Calculated properties

V2GaC MAX phase, Pb_{Ga}, 1 in every 8 substituted
functional: DFT (r2SCAN)
substitution energy E_sub: 1.69 eV

Ba3Sr2Ca (100) surface in Cmmm, No. 65, film 13.3 angstroms in thickness
functional: r2SCAN+SOC
E_vac − EF: 2.42 eV

Ni6Ge2Si in P-62m, (10-10) surface, 11.1 Å film
functional: DFT (LDA)
theoretical E_gap: 0.00 eV

YAlC (110) surface in Cmcm, No. 63, film 13.0 angstroms in thickness
functional: r2SCAN+SOC
E_vac − EF: 3.22 eV

Co3PtPd (11-20) surface in R3m, No. 160, film 9.2 angstroms in thickness
functional: DFT-PBEsol
E_vac − EF: 4.67 eV

La5AgIn4 (110) surface in P4/mmm, No. 123, film 7.8 angstroms in thickness
functional: hybrid DFT (HSE06)
E_vac − EF: 3.08 eV

GdGa2 (11-20) surface in P6/mmm, No. 191, film 4.2 angstroms in thickness
functional: hybrid DFT (HSE06)
E_vac − EF: 3.95 eV

Mn3Co in Pm-3m, No. 221
functional: DFT-PBEsol
remark: doubtful
DOS near EF (about ±0.4 eV): 1.383 states/eV per atom

NiB2SiO6 in R-3, No. 148
functional: DFT (r2SCAN)
largest atomic spin magnetic moment: 1.727 μ_B

A15 Mo3Ge, Ni_{Ge}, 12.5% Ni doping
functional: hybrid DFT (HSE06)
DOS near EF (about ±0.4 eV): 0.396 states/eV per atom

In4GaPAs4 (010) surface in Cm, No. 8, film 4.2 angstroms in thickness
functional: hybrid DFT (HSE06)
nearest-neighbor distance averaged over all atoms: 2.488 angstrom
distance between the top and bottom atomic planes of the slab: 2.988 angstrom
minimum nearest-neighbour distance: 2.337 angstrom

Y6GaTe5 in C2/m
functional: DFT-PBEsol
formation enthalpy: -1.32 eV/atom

Ge4Sn2SeTe5 in Cm, No. 8
functional: DFT-PBEsol
lattice parameter c: 21.07 angstrom
density ρ: 6.368 g/cm3
nearest-neighbor distance averaged over all atoms: 2.853 angstrom
mean interatomic distance between selenium and its 6 nearest neighbouring atoms: 2.927 angstrom

TaMoS4 in P1, No. 1, neutral v_{Ta}, 36-atom cell, chemical potentials of the pure elements
functional: optB88-vdW
remark: doubtful: it includes the strain energy of another functional's geometry
formation energy: 6.84 eV

BaAu2GaGe in Cmme, Cu substituting for Ga, 1 in 6
functional: WC
DOS near EF (about ±0.4 eV): 0.495 states/eV per atom

ScGeSbTe4 in Cm, No. 8, neutral Cu_{i}, supercell size: 42 atoms
functional: DFT (r2SCAN)
largest displacement of a host atom: 0.503 angstrom

CaLa4Au5 in P4/mmm, No. 123
functional: DFT-PBEsol
min. optical phonon freq. at Γ (imag. as negative): 23.72 cm⁻¹

La2W3O12 in C2/c, No. 15, Cd_{La}, 1 in every 4 substituted
functional: DD-r2SCANH
remark: doubtful
theoretical widest band gap in the vicinity of the Fermi level: 3.938 eV

Sr3AuIn3Ge2 (10-10) surface in P-62m, No. 189, film 6.5 angstroms in thickness
functional: vdW-DF3-opt2
remark: doubtful: it includes the strain energy of another functional's geometry
specific surface energy: 0.91 J m-2

Ti4CoCu3 in I4mm, (100) surface, 4.3 Å film
functional: DFT (LDA)
remark: doubtful: it includes the strain energy of another functional's geometry
specific surface energy: 2.00 J m-2

LiMnAs in P4/nmm
functional: LAK
DOS near EF (about ±0.4 eV): 0.014 states/eV per atom
largest atomic spin magnetic moment: 3.971 μ_B
experimental value: ordered moment = 3.72 μB (for Mn, at 1.6 K, by neutron diffraction, on a powder)

AgCu3 in P4/nmm
functional: PET-OMAD-S (machine-learned potential)
min. optical phonon freq. at Γ (imag. as negative): 64.98 cm⁻¹

Sc2N in R-3m, No. 166, neutral v_{N} (site 2 of 2), 24-atom cell, N-rich growth conditions
functional: DFT (r2SCAN)
formation energy: 4.84 eV

Nb2Co2In in P4/mbm
functional: MS0
remark: doubtful: it includes the strain energy of another functional's geometry
formation enthalpy: -0.15 eV/atom

V3W3Mo (001) surface in P-1, No. 2, film 12.1 angstroms in thickness
functional: r2SCAN+SOC
remark: doubtful: it includes the strain energy of another functional's geometry
specific surface energy: 3.77 J m-2

TlGeSbBr6 in P312, No. 149, neutral Br_{i}, 27-atom cell, chemical potentials of the pure elements
functional: DFT (LDA)
formation energy: -0.13 eV

Ti2In3 (110) surface in P4/m, No. 83, film 9.5 angstroms in thickness
functional: DFT-PBEsol
E_vac − EF: 4.16 eV

MnPd5As in P4/mmm, No. 123, neutral Mn_{i}, supercell size: 28 atoms
functional: AM05
DOS near EF (about ±0.4 eV): 0.322 states/eV per atom
spin polarization near EF: 27.63 %
total magnetic moment per cell: 23.28 μ_B
largest atomic spin magnetic moment: 3.995 μ_B

BaPdP in P213, No. 198
functional: r2SCAN+SOC
DOS near EF (about ±0.4 eV): 0.415 states/eV per atom

InSbSe3 in Pnma, No. 62
functional: HISS
theoretical direct gap Eg,dir: 1.908 eV
experimental value: band gap = 0.92 eV (optical measurement)

BaGdAuSe3 in Cmcm, neutral Se vacancy (next to 2 Au, 2 Ba and 2 Gd), 36-atom cell, from the pure elements
functional: optPBE-vdW
remark: doubtful: it includes the strain energy of another functional's geometry
formation energy: 1.21 eV

Ba5Ca in Amm2, No. 38, neutral v_{Ca}, supercell size: 36 atoms
functional: hybrid DFT (HSE06)
DOS near EF (about ±0.4 eV): 1.374 states/eV per atom